DFT results

tetragonal As1 Be1 Li1 [P4/nmm, no. 129]
functional: PET-MAD-S 1.6+D3(BJ) (machine-learned potential)
cell volume per atom: 13.9 A^3/atom
experimental value: volume 14.57 Å³/atom (diffraction)

tetragonal Ba2 Bi1 Ca1 N1 [P4/mmm, no. 123]
functional: PET-OMAD-S (machine-learned potential)
cell volume per atom: 29.9 A^3/atom

rhombohedral manganese copper nitride [R-3m, no. 166]
functional: PET-OMat-S (machine-learned potential)
remark: not the ground state
cell volume per atom: 10.9 A^3/atom

trigonal Au1 Bi1 Cu1 Sn1 [P3m1, no. 156]
functional: PET-OMAD-S (machine-learned potential)
cell volume per atom: 21.7 A^3/atom